Calculations on a crystal of germanium grown at 850 °C with aluminum impurities at a density of 10^20.07 cm⁻³ with VASP (PBEsol) yield a log₁₀ of the valence-band hole concentration in cm⁻³ of 20.07, a log₁₀(solubility/cm⁻³) of 20.77 and a thermodynamic supersaturation of -0.488 eV.
Calculations on the (1 0 0) face of PdCsTe in P2_1/c, no. 14 with r2SCAN+rVV10 yield a surface energy γ of 0.25 J/m2.
With r2SCAN+rVV10, we obtain for the (0 1 0) face of ZnK2O2 in Ibam, no. 72 a surface energy γ of 0.52 J/m2.
Calculations on LaNi2 in P6/mmm with DFT (r2SCAN) yield a computed band gap of 0.00 eV. As measured, LaNi2 (phase not stated) has a band gap of 0 eV (a metal, no gap).
Calculations on Be2Cu2Rh in P4/mmm, no. 123 with DFT (r2SCAN) yield a formation energy per atom of -0.32 eV atom⁻¹.
With DFT (r2SCAN), we obtain for SnPtY in P-62m, no. 189 a net magnetization of 0.00 μB/atom.
With hybrid DFT (HSE06), we obtain for TaCsO3 in R-3, no. 148 a computed band gap of 5.78 eV.
With DFT (r2SCAN), we obtain for C15 Ru2La in Fd-3m, no. 227 (remark: the magnetic order is undecided) a maximum magnetic moment on an individual atom of 0.20 Bohr magnetons, a saturation magnetisation μ_0M_s of 0.07 T, a magnitude of the spin polarization at the Fermi level of 49 % and a min(E_non-FM) − EFM of 3 meV per magnetic atom.
With DFT (r2SCAN), we obtain for Pr2Co2I in P63/mmc (remark: 4f moments left out; the magnetic order is undecided) a net magnetization of 0.52 μB/atom.
Calculations on low-temperature Ir2LaSi2 with DFT (r2SCAN) yield a net magnetization of 0.00 μB/atom.
Calculations on CdI2-type GeI2 in P-3m1, no. 164 with DD-r2SCANH with spin-orbit coupling yield a computed band gap of 2.66 eV. As measured, GeI2 (P-3m1) has a band gap of 2.59 eV (optical measurement).
With hybrid DFT (HSE06), we obtain for NaK2P in P6_3/mmc, no. 194 a computed minimum vertical gap between the valence and conduction bands of 1.04 eV.
Calculations on AgAcSi in I4_1md, no. 109 with DFT (r2SCAN) yield a density of 7.82 g/cm^3, a cohesive energy per atom of 4.23 eV atom⁻¹ and a N(EF) of 0.625 per eV per atom.
With VASP (PBEsol with hybrid band edges), we obtain for niobium-doped WS2 with a dopant concentration of 10^19.7 cm⁻³, annealed at 650 °C after growth at 675 °C, an anion share of 0.6 and a hydrogen partial pressure of 10^−0.5 bar (remark: hydrogen from H2 or its compound with the anion, whichever gives it the lower chemical potential; an upper limit) a log₁₀ of the charge carried by compensating defects in e per cm³ of 12.
With HSE06+D3, we obtain for NbSe2I2 in P-1 a cell volume per atom of 28.0 Å3/atom.
Calculations on the Au/Pd(100) system at a strain of +2%, a growth temperature of 400 K and a deposition flux of 2 monolayers/s with DFT (PBE) yield a terrace diffusion barrier of 0.633 eV and an activation energy for step descent of 0.529 eV.